Computed values

strontium nitride chloride (Sr2NCl) (R-3m); PBE; lowest optical phonon frequency at Γ (imaginary shown as negative): 102.0 cm⁻¹; average electronic part of the relative permittivity: 4.676; zero-frequency electronic refractive index (directional average): 2.163
ordered CdSe0.5Te0.5 (P3m1); PBE; atomic volume: 33.1 Å³/atom
Hg3Te2S (P-3m1); PBEsol; ΔE_f: -0.04 eV per atom
barium zirconium titanium oxide (Ba2ZrTiO6) (Pmm2); MACE-MPA-0+D3(BJ) (machine-learned potential); ΔE_f: -3.38 eV per atom
ordered NiAs0.5Sb0.5 (P-6m2), under 2 GPa; PBE+D2; atomic volume: 15.4 Å³/atom
GaAlB2N4 (P3m1), under biaxial strain of -4.5% in the (0001) plane; PBEsol; strain along the (0001) plane normal: 1.298 %
bismuth iron aluminum oxide (Bi2FeAlO6) (P4/mmm), under 12 GPa; PBE (remark: doubtful); maximum site-projected spin moment: 2.116 μB
carbon (C), 2D sheet, under an in-plane biaxial strain of -1.5%; rSCAN (remark: doubtful); electron work function: 4.19 eV
GaSe (P-6m2); HSE06@PBE; calculated E_gap: 1.52 eV; vs observed: band gap = 2.1 eV (layered bulk, photoluminescence)
ordered Hf0.75Zr0.25O2 (P-4m2), under biaxial strain of +2% in the (100) plane; SevenNet-0 (machine-learned potential); strain energy E_s: 5.699 meV atom⁻¹; average of the two in-plane principal stresses (tension taken as positive): 3.722 GPa
vanadium tin sulfide (VSnS4), 2D sheet, ΔL/L_0 = +2% along the in-plane direction orthogonal to a shortest lattice vector, other dimensions clamped; PBEsol; DOS within ~0.2 eV of E_F: 0.437 states/eV per atom; degree of spin polarisation around E_F: 50.65 %; maximum site-projected spin moment: 0.691 μB; strain energy E_s: 3.241 meV atom⁻¹; uniaxial stress (tension positive): 1.483 N/m
nickel thallium sulfide (Ni2TlS2) (I4/mmm); PBEsol; length of lattice vector a: 3.716 Å; lattice parameter c: 12.53 Å; D_calc: 7.408 g cm⁻³; mean distance to the closest neighbouring atom: 2.425 Å; vs observed: a = 3.792, c = 12.77 Å (diffraction)
copper indium gallium telluride (Cu2InGaTe4) (I-4); PBE0; calculated minimum direct band gap: 1.769 eV; vs observed: Cu2InGaTe4 (alloy, I-42d): band gap = 1.27 eV (film, optical absorption)
Ag-In compound AgIn3 (P6_3/mmc); PBE (remark: doubtful); DOS within ~0.2 eV of E_F: 0.408 states/eV per atom
ordered Sc0.5Al0.5N (P4/mmm), [100]–[001] shear strain: +1.5%; r2SCAN; mean distance to the closest neighbouring atom: 2.153 Å; shortest Sc nearest-neighbour distance: 2.153 Å; maximum first-shell bond length around scandium: 2.159 Å
LaGe2TaO6 (C2/m); MACE-MPA-0 (machine-learned potential); lowest optical phonon frequency at Γ (imaginary shown as negative): -80.40 cm⁻¹